Formula; Symmetry; Case; Method; Remark; Result; lab value
hexagonal osmium (Os); No. 194; (11-20) face, thickness t = 12.4 Å; GGA-PBE; -; work function 4.78 eV; Os (P63/mmc): work function = 5.93 eV (Richardson value, thermionic emission)
monoclinic Ge3Sn3N8; No. 6; -; vdW-DF-C09; -; me* 0.16 m_0; -
monoclinic WSSe; No. 6; 2D sheet, 2-layer-thick film; r²SCAN+D3(BJ)-ATM; doubtful; ionization energy 5.18 eV; -
rhombohedral Ti3Cr2N5; No. 166; -; MACE-MPA-0 (machine-learned potential); not the ground state; formation energy from the elements -1.22 eV/atom; -
tetragonal Ga2SbBi; No. 122; Te replacing Bi, 1 of 8 replaced; GGA-PBE; -; calculated E_gap (HOMO-LUMO) 0.000 eV; -
hexagonal ZrTaN2; No. 187; neutral Ta-on-Zr antisite, supercell of 36 atoms; GGA-PBEsol; -; "mean outward NN displacement Δr around the defect -0.046 angstrom; largest displacement of a host atom 0.049 angstrom"; -
K2O6BrCl; R3m; -; LDA; -; volume per atom 15.0 Å³ per atom; -
BiSb3Se2Te4; -; neutral Sb-on-Te antisite (site 1 of 4) in a sheet, 20-atom cell; LAK; doubtful; work function 5.09 eV; -
CeFeNiSi; Cmcm; (001) surface, 8.0 Å film; GGA-PBE; doubtful; "mean distance to the closest neighbouring atom 2.402 angstrom; film thickness (nucleus to nucleus) 6.275 angstrom; shortest nearest-neighbor distance 2.259 angstrom"; -
(010) orthorhombic MgZnO2 surface; No. 26; thickness t = 5.6 Å; HSE06@PBE; -; calculated smallest direct gap 3.828 eV; MgZnO2 (alloy, P63mc): band gap = 4.5 eV (film)
monoclinic Zr2SSe3; No. 8; neutral Se-on-S antisite, supercell of 36 atoms; PBE0@PBE; -; "calculated largest gap near EF 1.996 eV; calculated E_gap (HOMO-LUMO) 1.996 eV"; -
TiFeCo2; Fm-3m; -; GGA-PBEsol; -; formation energy from the elements -0.22 eV/atom; -
(100) tetragonal BaZnPF surface; No. 129; thickness t = 6.3 Å; HSE06@PBE; -; CBM depth below vacuum 2.70 eV; -
trigonal InGa2Sb3; No. 156; neutral Ga vacancy (site 2 of 2), supercell of 24 atoms; GGA-PBE; -; calculated E_gap (HOMO-LUMO) 0.000 eV; -
HfZrZn; -; slab cut parallel to the (110) plane, thickness ~9 Å, Ag replacing the outermost Zn atoms; LDA; -; work function 4.30 eV; -
monoclinic Hf5ZrTiN7; No. 8; neutral N vacancy (site 5 of 7), 42-atom simulation cell, with respect to the elemental phases; r²SCAN; doubtful; ΔEf 3.41 eV; -
beta-FeB; Pnma; (001) surface, 8.0 Å film; LDA; -; work function 4.89 eV; FeB (Pnma): work function = 3.6 eV
(10-10) α-sodium disulfide surface; -; thickness t = 4.4 Å; optB88-vdW; -; ionization energy 3.50 eV; -
InGaO3; R3; -; LDA; doubtful: it includes the strain energy of another functional's geometry; formation energy from the elements -1.93 eV/atom; -
(100) orthorhombic In2AlAs2Sb surface; No. 44; thickness t = 6.5 Å; r²SCAN; -; surface energy σ 0.61 J m⁻²; -
rhombohedral In4GaSb5; No. 160; Te replacing Sb (site 3 of 5), 20% Te substitution; r²SCAN; doubtful; density of states N(E) averaged over approximately EF ± 0.4 eV 0.269 states/eV per atom; -
monoclinic Y2TaNbO8; No. 5; Ba replacing Y (site 2 of 2), 1 of 4 replaced; r²SCAN; -; "total magnetization of the cell 1 Bohr magnetons; maximum site-projected spin moment 0.152 Bohr magnetons"; -
C; R-3; -; GGA-PBEsol; -; calculated smallest direct gap 4.710 eV; C (Fd-3m): smallest direct gap = 7.3 eV (ultraviolet reflectance with Kramers-Kronig analysis)
monoclinic TlBS3; No. 14; -; r²SCAN+rVV10; -; calculated smallest direct gap 2.162 eV; -